Computed values

PbSnTe2 [R3m], +1.2% uniaxial strain along [1-100] by r²SCAN → strain-induced change in total energy 0.573 meV/atom, uniaxial normal stress (compression negative) 0.433 GPa
Cd<sub>2</sub>S<sub>2</sub>TeZn [I-4m2] by GGA-PBEsol → bulk modulus 58 GPa
gamma-CuTi [P4/nmm], +2.4% biaxial strain in (100), no Poisson relaxation by HSE (remark: without LO-TO splitting) → maximum zone-center phonon frequency (no LO-TO splitting) 300 cm-1
Au4O3 [I41/amd] by HSE (remark: without LO-TO splitting) → maximum zone-center phonon frequency (no LO-TO splitting) 562 cm-1
Cd<sub>3</sub>STe<sub>2</sub> [Imm2], -3% biaxial strain in (001), no Poisson relaxation by HSE → frequency of the lowest Γ-point optical mode (negative values denote imaginary frequencies) 31.73 cm-1
Al<sub>3</sub>As<sub>3</sub>Bi<sub>2</sub>In<sub>2</sub> [R3m] by PET-OMat-S (machine-learned potential) → Hill-averaged shear modulus G<sub>H</sub> 16.02 GPa, Young's modulus (Voigt–Reuss–Hill average) 42.75 GPa, C<sub>11</sub> 59.44 GPa, C<sub>12</sub> 25.86 GPa, C<sub>13</sub> 36.48 GPa, C<sub>33</sub> 80.19 GPa
As<sub>4</sub>Ga<sub>5</sub>P [Imm2] by r²SCAN → average electron effective mass 0.07 m0
LaAu2ZnSi2 [P-3m1] by GGA-PBEsol → frequency of the lowest Γ-point optical mode (negative values denote imaginary frequencies) 54.21 cm-1
γ-InSe [R3m] by PET-OMat-S+D3(BJ) (machine-learned potential) → frequency of the lowest Γ-point optical mode (negative values denote imaginary frequencies) 39.17 cm-1
Ag<sub>2</sub>Al<sub>3</sub>LiO<sub>6</sub> [C2/m] by GGA-PBEsol → frequency of the lowest Γ-point optical mode (negative values denote imaginary frequencies) 105.1 cm-1, average electronic part of the relative permittivity 4.624, static refractive index n(0) averaged over directions 2.150
AlGaSb<sub>2</sub> [P2<sub>1</sub>/m] by r²SCAN → volume 29.5 A^3/atom
CdClSb [P2<sub>1</sub>/m] by optB88-vdW → bulk modulus 24 GPa
CSSc<sub>2</sub> [R-3m] by GGA-PBEsol → volume 14.8 A^3/atom
GeLi<sub>2</sub>S<sub>4</sub>Sn [I-42m] by r²SCAN → volume 20.4 A^3/atom
In3GaSeS3 [Pm] by WC → m<sub>h</sub>* (harmonic average over directions) 0.621 m0
Fr2TlInCl6 [Fm-3m] by r2SCAN+SOC → formation energy from the elements -1.74 eV/atom
Cd<sub>3</sub>Se<sub>3</sub>TeZn [Pm] by r²SCAN → average electron effective mass 0.10 m0
H<sub>2</sub>HfSe [Pmn2<sub>1</sub>], [100] axis strained uniaxially by -1% by r²SCAN → frequency of the lowest Γ-point optical mode (negative values denote imaginary frequencies) 89.88 cm-1
Br<sub>5</sub>MoNa<sub>2</sub>O [I4mm] by GGA-PBEsol (remark: not the ground state) → magnetization M 0.11 Bohr magnetons per atom
BaO<sub>6</sub>Pt<sub>3</sub> [Cmmm] by r²SCAN → bulk modulus 189 GPa
LiO<sub>2</sub>RbZn [C2/m] by MACE-MPA-0 (machine-learned potential) → bulk modulus 48 GPa
Nb<sub>5</sub>Ni [Cmmm], +2% biaxial strain in (001), no Poisson relaxation by r²SCAN → electronic density of states near the Fermi level (within about 0.2 eV) 1.013 states/eV per atom, strain-induced change in total energy 16.42 meV/atom, half-trace of the in-plane stress tensor (compression negative) 7.372 GPa
AlAs<sub>5</sub>In<sub>4</sub> [I-4m2], at the lattice parameters of In<sub>4</sub>AlP<sub>5</sub> by TASK → calculated E<sub>gap</sub> 1.70 eV
TiNb2N3 [Cm] by r²SCAN → D<sub>calc</sub> 7.284 g/cc, ⟨d<sub>NN</sub>⟩ 2.183 Å, length of lattice vector a 7.584 Å, b-axis lattice constant 2.935 Å, lattice constant c 5.801 Å, lattice angle β of the conventional cell 103.2 deg
KNaGe2H6 [Pm] by GGA-PBEsol → m<sub>h</sub>* (harmonic average over directions) 1.447 m0, Hill-averaged shear modulus G<sub>H</sub> 8.02 GPa, Young's modulus (Voigt–Reuss–Hill average) 20.00 GPa, max. Γ phonon freq. (computed cell) 1714 cm-1, Poisson's ratio (Hill) 0.247, speed of sound (longitudinal, polycrystalline) 3.126 km s⁻¹
TiZrSnS6 [Cm] by r2SCAN+D3(BJ) → volume 21.9 A^3/atom
NV<sub>3</sub> [P6<sub>3</sub>22] by HSEsol → volume 10.9 A^3/atom
Mg3SSe2 [Immm], +2% biaxial strain in the (001) plane, other dimensions held by r²SCAN → ⟨d<sub>NN</sub>⟩ 2.682 Å, minimum first-shell distance around Se 2.717 Å, maximum first-shell Se–neighbour separation r<sub>max</sub> 2.778 Å
Al<sub>3</sub>AsBP<sub>3</sub> [Pmm2] by r²SCAN → frequency of the lowest Γ-point optical mode (negative values denote imaginary frequencies) 100.4 cm-1, lattice thermal conductivity (κ<sub>xx</sub> + κ<sub>yy</sub> + κ<sub>zz</sub>)/3 at room temperature 34.13 W/(m K), average κ<sub>L</sub> at room temperature (isotopically pure) 34.24 W/(m K)
V3Mo [C2/m] by SOGGA → electronic density of states near the Fermi level (within about 0.4 eV) 1.220 states/eV per atom
ZrSi2-type Ge<sub>2</sub>Hf, -1.5% equibiaxial strain in (001) by r²SCAN → volume 17.4 A^3/atom [lab value: unstrained Ge2Hf (Cmcm): volume 18.03 Å³/atom (diffraction)]
SnGeAs2 [Cm] by PBEsol+D3(BJ) (remark: doubtful: it includes the strain energy of another functional's geometry) → formation energy from the elements 0.01 eV/atom